Computed values

Calculations on U2RhC2 (space group I4/mmm, #139) with DFT-PBE yield a mass density of 13.36 g/cc, an E_compound − E_competing phases of -34 meV/atom, a cohesive energy of the solid of 7.11 eV per atom and a N(E_F) of 1.66 per eV per atom. With HSEsol, we obtain for LaBS3 (space group Pna21) an enthalpy of formation of -1.51 eV per atom. Calculations on BaLa2S4 (space group Pm, #6) with DFT-r2SCAN yield a total magnetic moment per atom of 0.00 Bohr magnetons per atom. Calculations on LiInO2 (space group I41/amd) with r2SCAN+rVV10 yield an enthalpy of formation of -2.00 eV per atom. Calculations on Co2FeSb3O12 (space group P2_1/c, #14) with a test of r2SCAN+U's magnetic order (no splitting calculated) yield an average altermagnetic spin splitting (HSE06) of 0.000 eV. With r2SCAN+rVV10, we obtain for β-HgS (space group F-43m) a mean atomic volume of 25.6 Å^3/atom. In the lab, HgS (F-43m) shows a volume of 25.05 Å³/atom (diffraction). Calculations on V2SiO4 (space group Fd-3m, #227) (element: V) with PBEsol+U+V yield a mean Hubbard parameter U from linear-response calculations of 6.18 eV, an average metal–ligand intersite Hubbard V from linear response of 0.86 eV and a d character of the VBM (PBEsol+U+V) of 76 %. Calculations on NaCu(SO4)F (space group C2/c, #15) with DFT-r2SCAN yield a mean atomic volume of 11.7 Å^3/atom.